First-principles data

[G0W0@r²SCAN] Cs₂TeF₆ (Fm-3m): smallest direct quasiparticle gap from G0W0 on top of r2SCAN = 7.57 eV, energy difference between the lowest direct and fundamental quasiparticle gaps (G₀W₀, r²SCAN starting point) = 0.12 eV
[G0W0@r²SCAN] Ba₂Ca₂As₂O (I4/mmm): smallest direct quasiparticle gap from G0W0 on top of r2SCAN = 1.53 eV, energy difference between the lowest direct and fundamental quasiparticle gaps (G₀W₀, r²SCAN starting point) = 0.00 eV
[G0W0@r²SCAN] Ca₃As₄ (Fdd2): smallest direct quasiparticle gap from G0W0 on top of r2SCAN = 1.51 eV, energy difference between the lowest direct and fundamental quasiparticle gaps (G₀W₀, r²SCAN starting point) = 0.29 eV
[G0W0@r²SCAN] ordered In₀.₅Ga₀.₅Se (R3m): smallest direct quasiparticle gap from G0W0 on top of r2SCAN = 1.54 eV, energy difference between the lowest direct and fundamental quasiparticle gaps (G₀W₀, r²SCAN starting point) = 0.00 eV
[G0W0@r²SCAN] lithium zinc silicate (Li₂ZnSiO₄) (C222₁), start: r²SCAN: smallest direct quasiparticle gap from G0W0 on top of r2SCAN = 7.20 eV, energy difference between the lowest direct and fundamental quasiparticle gaps (G₀W₀, r²SCAN starting point) = 0.05 eV
[G0W0@r²SCAN] SrZr₂SnS₆ (Pmn2₁), start: r²SCAN: smallest direct quasiparticle gap from G0W0 on top of r2SCAN = 2.01 eV, energy difference between the lowest direct and fundamental quasiparticle gaps (G₀W₀, r²SCAN starting point) = 0.00 eV
[G0W0@r²SCAN] K2NiF4-type rubidium tetrafluorozincate, start: r²SCAN: smallest direct quasiparticle gap from G0W0 on top of r2SCAN = 10.16 eV, energy difference between the lowest direct and fundamental quasiparticle gaps (G₀W₀, r²SCAN starting point) = 1.51 eV
[G0W0@r²SCAN] CsInSn₂Se₆ (P1), start: r²SCAN: smallest direct quasiparticle gap from G0W0 on top of r2SCAN = 2.64 eV, energy difference between the lowest direct and fundamental quasiparticle gaps (G₀W₀, r²SCAN starting point) = 0.00 eV
[G0W0@r²SCAN] cesium hexafluoroniobate (CsNbF₆) (Fm-3m): smallest direct quasiparticle gap from G0W0 on top of r2SCAN = 10.73 eV, energy difference between the lowest direct and fundamental quasiparticle gaps (G₀W₀, r²SCAN starting point) = 0.00 eV
[G0W0@r²SCAN] cubic sodium thiophosphate: smallest direct quasiparticle gap from G0W0 on top of r2SCAN = 4.45 eV, energy difference between the lowest direct and fundamental quasiparticle gaps (G₀W₀, r²SCAN starting point) = 0.00 eV; vs measured: Na3PS4 (P-421c): band gap = 4.05 eV (powder, UV-vis diffuse reflectance)
[G0W0@r²SCAN] MgSiAs2 (C222): smallest direct quasiparticle gap from G0W0 on top of r2SCAN = 1.87 eV, energy difference between the lowest direct and fundamental quasiparticle gaps (G₀W₀, r²SCAN starting point) = 0.00 eV; vs measured: MgSiAs2 (I-42d): band gap = 1.83 eV
[G0W0@r²SCAN] SrGeO3 (Pm-3m): smallest direct quasiparticle gap from G0W0 on top of r2SCAN = 3.32 eV, energy difference between the lowest direct and fundamental quasiparticle gaps (G₀W₀, r²SCAN starting point) = 0.74 eV; vs measured: smallest direct gap = 3.5 eV (cubic perovskite)